Calculated properties

We ran HSE06 on zinc-blende CdS (space group F-43m) and found that its calculated band gap is 1.9 eV. In the lab, CdS (F-43m) shows a band gap of 2.4 eV (zincblende, 300 K, direct).
We ran HSE06 on tetragonal lead titanium oxide and found that its calculated band gap is 2.9 eV.
We ran HSE06 on GeSSe (space group P3m1) (uniaxially strained by -0.5% along [0001]) and found that its calculated band gap is 0.7 eV.
We ran GW (G0W0@PBE) on zinc-blende aluminium arsenide (uniaxially strained by +1% along [111]) and found that its calculated band gap is 2.0 eV. As measured, unstrained AlAs (cubic, F-43m) has a band gap of 2.16 eV (indirect).
When half-Heusler LuPdSb is calculated with mBJ, the calculated band gap is 0.2 eV.
We ran r2SCANh on 2H-copper indium oxide (space group P63/mmc) and found that its calculated band gap is 1.4 eV.
When zinc-blende AlP (space group F-43m) (+1% biaxial strain in the (001) plane) is calculated with PBE0, the calculated band gap is 2.9 eV. When unstrained AlP (F-43m) is measured, the band gap is 2.4 eV (300 K).
We ran GW (G0W0@PBE) on cubic aluminium antimonide and found that its calculated band gap is 1.8 eV. Experiment gives it a band gap of 1.63 eV (zincblende).
When half-Heusler LiCdN (space group F-43m) is calculated with GGA-PBEsol, the calculated band gap is 0.0 eV.
We ran GW (G0W0@PBE) on B1 calcia and found that its calculated band gap is 5.9 eV. In experiments on CaO (Fm-3m), the band gap is 6.9 eV (rocksalt).
We ran GW (G0W0@PBE) on ordered Mg0.5Zn0.5O (space group P4/mmm) and found that its calculated band gap is 3.4 eV. Measurements on Mg0.5Zn0.5O (alloy) find a band gap of 4.5 eV (film).
When CsCl-type ruthenium monoaluminide (-0.75% equibiaxial strain in (111)) is calculated with GGA-PBE, the calculated band gap is 0.0 eV. When unstrained RuAl (Pm-3m) is measured, the band gap is 0 eV (metallic, no gap).
We ran rev-vdW-DF2 on ZrTiC (space group R3m) and found that its calculated band gap is 0.0 eV.
When ZnO (space group F-43m) is calculated with HSE06, the calculated band gap is 2.2 eV. When it is measured, the band gap is 3.27 eV (zinc blende).
We ran LDA on antifluorite disodium telluride (uniaxially strained by -3% along [001]) and found that its calculated band gap is 1.9 eV.
We ran HSE06+D3(BJ) on Sn3PbO8 (space group Immm) and found that its calculated band gap is 1.7 eV.